First-principles data

Formula  Space group  Case  Method  Remark  Result  experiment
strontium lead molybdenum oxide SrPbMo₂O₈  I4̄  -  LDA  -  hole effective mass (harmonic mean over directions) 1.768 m_0; ΔE_mix vs. I41/a SrMoO₄ and I41/a PbMoO₄ -0.018 meV per atom; shear modulus (VRH average) 32.04 GPa; polycrystalline Young's modulus (Hill) 85.49 GPa; frequency of the highest optical mode at Γ in the computed cell 885.1 cm-1; Poisson's ratio (Voigt–Reuss–Hill average) 0.334  -
beryllium zinc sulfide BeZnS₂  P4̄m2  uniaxial strain ∥ [001]: -3.6%  PBE  -  hole effective mass (harmonic mean over directions) 0.446 m_0; strain energy 5.865 meV per atom; σ (uniaxial, tension positive) -2.855 GPa  -
rhombohedral NbKO₃  -  -  LAK  doubtful  hole effective mass (harmonic mean over directions) 1.660 m_0  -
InB₃N₄  P4̄3m  -0.75% isotropic strain within the (001) plane  r2SCAN  doubtful  hole effective mass (harmonic mean over directions) 0.934 m_0  -
3C-SiC  F-43m  -  r2SCAN  -  hole effective mass (harmonic mean over directions) 0.477 m_0  hole mass 0.45 m_e (3C)
rock salt NaCl  Fm3̄m  -  LDA  -  hole effective mass (harmonic mean over directions) 1.125 m_0  -
CdCl2-type CdBr2  R-3m  +4.5% uniaxial strain along [11-20], other dimensions held  PBE+D3(BJ)  doubtful  hole effective mass (harmonic mean over directions) 1.319 m_0  -
Al₂NP  Pmc2₁  -  WC  -  hole effective mass (harmonic mean over directions) 0.442 m_0  -
wurtzite CdS  -  P = 6 GPa  PBEsol  -  hole effective mass (harmonic mean over directions) 0.333 m_0; shear modulus (VRH average) 11.26 GPa; polycrystalline Young's modulus (Hill) 32.38 GPa; elastic constant C11 102.2 GPa; elastic constant C12 83.42 GPa  CdS (P63mc) at ambient pressure: hole mass 0.8 m_e (density-of-states), Young's modulus 45 GPa, C11 90.7 GPa; CdS (hexagonal, P63mc) at ambient pressure: shear modulus 15 GPa (293 K, polycrystal average from single-crystal data), C12 58.1 GPa (single crystal, constant electric field)
β-cristobalite SiO₂  I4̄2d  -  r2SCAN  doubtful  hole effective mass (harmonic mean over directions) 3.224 m_0  -
KAg3Cl4  Pm-3m  -  PBE+D4  -  hole effective mass (harmonic mean over directions) 0.842 m_0  -
TiSiC₂  P3m1  uniaxial strain ∥ [112̄0]: +2.25%  LDA  doubtful: the k-points may have missed a band edge, or a crossing of bands  hole effective mass (harmonic mean over directions) 0.387 m_0  -
BaMg2Sb2  P-3m1  -  PBEsol  -  hole effective mass (harmonic mean over directions) 0.224 m_0  -
CaS  Fm-3m  on the lattice of SrS  PBEsol  -  hole effective mass (harmonic mean over directions) 0.528 m_0  -
cesium sodium sulfide CsNaS  P4/nmm  -  LDA  -  hole effective mass (harmonic mean over directions) 1.188 m_0  -
ceria (CeO₂)  -  +1.5% (001) biaxial strain, out-of-plane dimension fixed  WC  doubtful  hole effective mass (harmonic mean over directions) 1.437 m_0  -